Fe (#225) was studied in vdW-DF-cx (remark: doubtful), where its theoretical energy gap equals 0.00 eV. Experimentally, Fe (Im-3m) has a band gap of 0 eV (a metal, no gap).

The (11-20) surface of MgIn2HfO6 (P-3m1) (5.2 Å film) was studied in PBEsol, where its theoretical energy gap equals 1.76 eV.

ZrNb$_2$CN$_2$ (001) (#139) (13.3 Å slab) was studied in PBE, where its theoretical energy gap equals 0.00 eV.

Within HSE06@PBE, InAl$_2$P$_2$As (11$\bar{2}$0) (#156) (8.0 Å slab) is found to have a theoretical energy gap of 1.97 eV.

Within PBEsol, In$_3$Ga$_2$As$_4$Sb (100) (#44) (8.5 Å slab) is found to have a theoretical energy gap of 0.72 eV.

Within PBE+rVV10L, FeNiTe$_2$ (11$\bar{2}$0) (#164) (3.9 Å slab) (remark: doubtful) is found to have a theoretical energy gap of 0.00 eV.

An isolated sheet of 1T-HfS$_2$ (#164) (3L) was studied in PBE0@PBE, where its theoretical energy gap equals 2.66 eV. In experiments on bulk HfS2 (1T layered, P-3m1), the band gap is 2.0 eV.

Within HSEsol, GaAl$_4$Sb$_5$ (11$\bar{2}$0) (#160) (8.7 Å slab) is found to have a theoretical energy gap of 1.32 eV. As measured, Al0.8Ga0.2Sb (alloy, F-43m) has a band gap of 1.49 eV (300 K, cast ingot, p-type 8.6e17 to 2.8e18 cm-3, optical).

Within rev-vdW-DF2, an isolated sheet of GeSb$_2$Te$_4$ (#160) (1 layer thick) is found to have a theoretical energy gap of 0.38 eV.

InGaAlAs$_3$ (010) (#44) (6.2 Å slab) was studied in PBE0@PBE, where its theoretical energy gap equals 1.58 eV.

LaBi$_2$Pb (#123) was studied in LDA, where its theoretical energy gap equals 0.00 eV.

Within HSE06@PBE, Hf2ZrS6 (C2/m) is found to have a theoretical energy gap of 1.67 eV.

An isolated sheet of MgAl$_2$H$_8$ (#164) (2L) was studied in SCAN, where its theoretical energy gap equals 5.25 eV.

Within HSEsol, a sheet of PbSe (Cmcm) (4 layers) is found to have a theoretical energy gap of 1.35 eV. As measured, bulk PbSe (Fm-3m) has a band gap of 0.28 eV (direct).

TiWC (P3m1) was studied in PBE, where its theoretical energy gap equals 0.00 eV.

Within HSE06, an isolated sheet of In$_2$Sb$_2$Te$_5$Se is found to have a theoretical energy gap of 0.87 eV.